Computed values

At the HSEsol level, Si5C (P-6m2) (-1% uniaxial strain along [1-100]) shows a calculated electronic band gap of 0.00 eV. At the r2SCAN+SOC level, ordered Zn<sub>0.75</sub>Hg<sub>0.25</sub>S<sub>0.75</sub>Se<sub>0.25</sub> (Amm2, orthorhombic) shows an orientationally averaged effective hole mass (harmonic average) of 0.313 m₀. At the DFT-PBEsol level, RbLiZn<sub>3</sub>O<sub>4</sub> (Cm, monoclinic) shows an orientationally averaged effective hole mass (harmonic average) of 1.044 m₀, an arithmetic mean of the Voigt and Reuss shear moduli of 41.15 GPa, a VRH-averaged elastic modulus E of 107.1 GPa, a VRH Poisson's ratio of 0.301 and a polycrystalline longitudinal sound velocity of 5.277 km s⁻¹. At the DFT (r2SCAN) level, ordered In<sub>0.75</sub>Al<sub>0.25</sub>As (P3m1, trigonal) shows a volume of 27.0 Å^3/atom. According to DFT-PBEsol, Cd<sub>5</sub>ZnSSe<sub>5</sub> (R3, rhombohedral) (+1% biaxial strain parallel to (0001)) (remark: without LO-TO splitting) has a maximum zone-center phonon frequency (no LO-TO splitting) of 267 cm-1. At the DFT (r2SCAN) level, CdHfO3 (R-3) shows a volume of 13.1 Å^3/atom. At the DFT-PBEsol level, Ag2Si (P4/nmm) shows a volume of 16.8 Å^3/atom. According to hybrid DFT (HSE06), CoGaGe (F-43m, cubic) has a density of states within about 0.2 eV of the Fermi energy of 0.450 states/eV per atom, a mean carrier speed at the Fermi energy of 8.542 10⁵ m/s, an arithmetic mean of the Voigt and Reuss shear moduli of 44.39 GPa, a VRH-averaged elastic modulus E of 120.7 GPa, an elastic tensor component C<sub>11</sub> of 196.5 GPa and an elastic tensor component C<sub>12</sub> of 117.4 GPa. According to DFT (r2SCAN), Pt2Ga2Al (P-3m1) has a density of states within about 0.2 eV of the Fermi energy of 0.174 states/eV per atom, an unscreened plasma energy averaged over polarisation directions of 5.614 eV, a Drude ħω_p (ab-plane component) of 5.997 eV, a ħω_p,c of 4.757 eV, a ρ × λ (directional average) of 16.65 10⁻¹⁶ Ω m² and an in-plane ρλ product of 14.58 10⁻¹⁶ Ω m². At the SevenNet-l3i5 (machine-learned potential) level, La<sub>3</sub>Y<sub>2</sub>Ta<sub>2</sub>O<sub>12</sub> (Cm, monoclinic) shows an E<sub>form</sub> of -3.30 eV per atom. At the DFT (r2SCAN) level, C49 ZrSi<sub>2</sub> shows a density of states within about 0.2 eV of the Fermi energy of 0.233 states/eV per atom. At the DFT (r2SCAN) level, FeCo<sub>4</sub>Al<sub>3</sub> (P4/mmm, tetragonal) shows a volume of 11.4 Å^3/atom. According to DFT-PBEsol, InScCu<sub>2</sub>O<sub>2</sub>Te<sub>2</sub> (P4mm, tetragonal) (at 5 gigapascals) has a calculated electronic band gap of 0.00 eV. At the PET-OMat-S (machine-learned potential) level, BeNaAgSiSe<sub>4</sub> (I-4, tetragonal) shows an elastic tensor component C<sub>44</sub> of 18.93 GPa, a highest phonon frequency at q = 0 for the cell used in the calculation of 473.0 cm-1, a VRH Poisson's ratio of 0.365, a polycrystalline longitudinal sound velocity of 3.797 km s⁻¹, a polycrystalline shear wave velocity of 1.753 km s⁻¹ and a Debye temperature Θ<sub>D</sub> from the average sound velocity of 205.0 K. At the hybrid DFT (HSE06) level, Pd<sub>3</sub>In (Pm-3m, cubic) (-1.5% biaxial strain parallel to (111)) shows a mean carrier speed at the Fermi energy of 5.196 10⁵ m/s, a strain energy of 6.073 meV/atom and an average in-plane normal stress (+ tensile, − compressive) of -4.217 GPa. According to PET-OMat-S+D3(BJ) (machine-learned potential), ordered Si<sub>0.5</sub>Ge<sub>0.5</sub>BiSe<sub>3</sub> (P31m, trigonal) has a bulk modulus B<sub>0</sub> of 25 GPa. At the mBEEF level, TiAg<sub>3</sub>Te<sub>4</sub> (P-43m, cubic) shows a volume of 33.4 Å^3/atom. At the PBEsol+DMFT level, BaLaNiO4 (I4mm) shows a largest screened d-shell local moment in the paramagnetic phase of 0.558 μB, a max. instantaneous d moment of 1.368 μB and a quasiparticle mass enhancement factor m*/m<sub>b</sub> of 2.460. At the DFT-PBEsol level, Ca<sub>6</sub>HfSe<sub>7</sub>S (I4mm, tetragonal) shows a one-third of the trace of the high-frequency dielectric tensor of 5.944, a polarization-averaged long-wavelength refractive index of 2.438 and an extraordinary minus ordinary refractive index of -0.005. At the PBEsol+SOC level, ordered MgSe<sub>0.2</sub>Te<sub>0.8</sub> (I-4m2, tetragonal) shows a volume of 31.8 Å^3/atom. At the OFR2 level, HfSn<sub>2</sub>S<sub>3</sub>Se<sub>3</sub> (R3, rhombohedral) shows an average electron effective mass of 0.51 m₀. At the PET-OMAD-S (machine-learned potential) level, NbPt<sub>2</sub>Al<sub>3</sub> (P4/mmm, tetragonal) shows a minimum optical phonon frequency ω<sub>min</sub> at the Γ point (imaginary modes negative) of 57.00 cm-1. According to DFT-PBEsol, MnSTe (F-43m) has a bulk modulus B<sub>0</sub> of 72 GPa. At the DFT (LDA) level, SrCaMgPBi (Cmc2<sub>1</sub>, orthorhombic) shows a volume of 27.5 Å^3/atom. At the hybrid DFT (HSE06) level, MgZn3S4 (P-4m2) (on the lattice of MgCd3S4) shows a calculated electronic band gap of 2.70 eV. In the lab, Zn0.75Mg0.25S (alloy, P63mc) shows a band gap of 3.95 eV (film, 300 K, optical transmission). At the PET-MAD-S 1.6 (machine-learned potential) level, BaHgGa<sub>2</sub>Al (I-4m2, tetragonal) shows a minimum optical phonon frequency ω<sub>min</sub> at the Γ point (imaginary modes negative) of 47.63 cm-1. At the hybrid DFT (HSE06) level, TiNiGe (Pnma, orthorhombic) (+1.5% biaxial strain parallel to (001)) shows a calculated electronic band gap of 0.00 eV. At the DFT (r2SCAN) level, BVO4 (I-4) shows a calculated electronic band gap of 3.31 eV. At the PET-MAD-S 1.6 (machine-learned potential) level, ordered In<sub>0.2</sub>Ga<sub>0.4</sub>Al<sub>0.4</sub>P (Imm2, orthorhombic) shows a minimum optical phonon frequency ω<sub>min</sub> at the Γ point (imaginary modes negative) of 65.03 cm-1, an isotropic average of the lattice thermal conductivity tensor at 300 K of 29.82 W/m-K and an average lattice thermal conductivity of the isotopically pure crystal at 300 K of 30.42 W/m-K. At the hybrid DFT (HSE06) level, AlB2-type YSi<sub>2</sub> ([1-100] axis strained uniaxially by +2.4%) (remark: without LO-TO splitting) shows a maximum zone-center phonon frequency (no LO-TO splitting) of 472 cm-1. At the PET-OMAD-S (machine-learned potential) level, SrGe2Te3 (P-3m1) (remark: without LO-TO splitting) shows a maximum zone-center phonon frequency (no LO-TO splitting) of 155 cm-1. At the DFT-PBEsol level, ordered Sc<sub>0.25</sub>In<sub>0.5</sub>Ga<sub>0.25</sub>N (C2/m, monoclinic) (+3% (010) biaxial strain, out-of-plane dimension fixed) (remark: without LO-TO splitting) shows a maximum zone-center phonon frequency (no LO-TO splitting) of 554 cm-1.